Simulation summary

When WPt4Al3 (space group #123) is calculated with PET-OMat-S (machine-learned potential), the lowest Γ-point phonon frequency excluding acoustic modes (imaginary reported as negative) is 36.90 1/cm.
When SrO3 (space group Aea2) is calculated with r2SCAN+D4, the direction-averaged hole mass mh (harmonic mean) is 2.078 mₑ.
We ran DFT (PBEsol) on HfTaN (space group Pmn21) and found that its lowest Γ-point phonon frequency excluding acoustic modes (imaginary reported as negative) is 126.2 1/cm, its e-ph coupling constant is 0.193 and its electron mean free path at 300 K is 11.39 nm.
We ran DFT-LDA on Mg2Cd3HgTe6 (space group #156) and found that its average volume per atom is 33.5 A^3/atom.
We ran r2SCAN+D3(BJ) on MgCd2ZnSe4 (space group #8) and found that its average volume per atom is 26.2 A^3/atom.
We ran DFT (PBEsol) on cubic LaH2 and found that its electron-phonon resistivity at 300 K is 15.9 μΩ·cm. In experiments on it, the resistivity is 30 μΩ cm (295 K).
When Ba2ZrPbO6 (space group #87) is calculated with PET-MAD-S 1.6 (machine-learned potential) (remark: without LO-TO splitting), the highest phonon wavenumber at q = 0 (without LO–TO splitting) is 731 1/cm.
We ran PET-OMat-S (machine-learned potential) on SrCaBr2 (space group #166) (uniaxially strained by +3% along [1-100], zero transverse strain) and found that its strain energy is 2.088 meV/atom and its uniaxial stress σ (positive in tension) is 0.534 GPa.